Rb2Po3 (No. 9), substitutional barium on the rubidium site (BaRb) (site 2 of 2), 1 out of 12 | r²SCAN | calculated widest DOS gap near the Fermi level E_F 0.404 eV | calculated gap between the highest occupied and lowest unoccupied levels 0.000 eV
Fe7Pt (Im-3m), neutral Fe vacancy (next to 6 Fe and 2 Pt), 32-atom cell, Pt-rich | r²SCAN | E_f 1.86 eV
ZrMoS4 (No. 164) | rVV10 | DOS within ~0.4 eV of E_F 0.251 states/eV per atom
Mg5Ta3N8 (No. 166), neutral magnesium monovacancy (VMg) (site 2 of 3), 32-site supercell | r²SCAN | average outward breathing displacement of the defect's nearest neighbours 0.079 Å | largest displacement magnitude among host-lattice atoms 0.187 Å
CdZn3S4 (No. 160), (11-20) surface, 3.9-Å-thick slab | HISS | calculated electronic band gap 4.20 eV [lab value: Cd0.25Zn0.75S (alloy, P63mc): band gap 3.2 eV (film, optical absorption)]
LaBrI2 (Cmcm), sheet, 1 layer | HSE06+D3 | calculated E_g (direct) 3.581 eV
BiF3 (P-3c1) | SevenNet-0 (machine-learned potential) | atomic volume 13.2 Å³/atom [lab value: BiF3 (Fm-3m): volume 12.10 Å³/atom (295 K, diffraction)]
TiAg2Al (No. 123), (110) surface, 8.4-Å-thick slab | HSE06 | WF 4.19 eV
indium niobate (No. 13) | r²SCAN | bulk modulus B_0 182 GPa [lab value: bulk modulus 179 GPa (wolframite)]
Ti2Ru4Ni2AlSi3 (No. 107) | BEEF-vdW | DOS within ~0.4 eV of E_F 0.546 states/eV per atom
Ba2Mg3Al (No. 166), neutral magnesium antisite on the barium site (MgBa), relative to the pure elements, supercell of 24 atoms | AM05 (remark: doubtful: it includes the strain energy of another functional's geometry) | E_f 1.02 eV
CdHgZn2Se4 (P1), Ga substituting for Zn (site 2 of 2), 1 in 8 | r2SCAN+rVV10+SOC (remark: doubtful: it includes the strain energy of another functional's geometry) | substitutional energy 1.20 eV
ZrRhCuIn (F-43m), (110) surface, 4.5 Å film | r2SCAN+D3(BJ) | DOS within ~0.2 eV of E_F 1.143 states/eV per atom
NaLa2TlTe4 (No. 10), substitutional cobalt on the thallium site (CoTl), 1 out of 4 | HSE06 | calculated widest DOS gap near the Fermi level E_F 1.687 eV | calculated gap between the highest occupied and lowest unoccupied levels 1.687 eV | M_tot per cell 2 μ_B | largest local magnetic moment (spin contribution) 1.919 μ_B
LaAg3In2 (No. 194), neutral lanthanum monovacancy (VLa), relative to the pure elements, supercell of 36 atoms | r²SCAN (remark: doubtful) | E_f 3.09 eV
RbAlSbH (No. 160), (11-20) surface, 17.5-Å-thick slab | MACE-MPA-0 (machine-learned potential) | surface energy 0.37 J/m2
Nb2W2S7Te (P1) | r2SCAN+D3(BJ) | DOS within ~0.4 eV of E_F 0.457 states/eV per atom
SrPd12 (No. 71) | SOGGA | DOS within ~0.4 eV of E_F 1.428 states/eV per atom
TaSn2 (I4/mcm), neutral Ta-on-Sn antisite, 24-atom cell | r²SCAN | DOS within ~0.4 eV of E_F 0.451 states/eV per atom
V2Fe3Ge (P63/mmc), neutral Fe vacancy, 36-atom cell, from the pure elements | PBEsol | E_f 1.42 eV
Sr2P2O7 (C2/m), Sn substituting for P, 25% Sn | r²SCAN | M_tot per cell 1 μ_B | largest local magnetic moment (spin contribution) 0.190 μ_B
Zr3Mn3Ir3SiGe2 (Imm2) | SevenNet-l3i5 (machine-learned potential) (remark: doubtful: it relaxed to a cell whose proportions differ from the given one's by over 8%) | v_t (polycrystal) 1.976 km s⁻¹ | θ_D^el 268.9 K
Fe4Pt3Ni (No. 123), (110) surface, 9.4-Å-thick slab | LDA | WF 4.88 eV
zircon gadolinium vanadate, substitutional platinum on the vanadium site (Pt_V), 1 out of 6 | HSE06 | calculated gap between the highest occupied and lowest unoccupied levels 2.027 eV | M_tot per cell 43 μ_B | largest local magnetic moment (spin contribution) 6.845 μ_B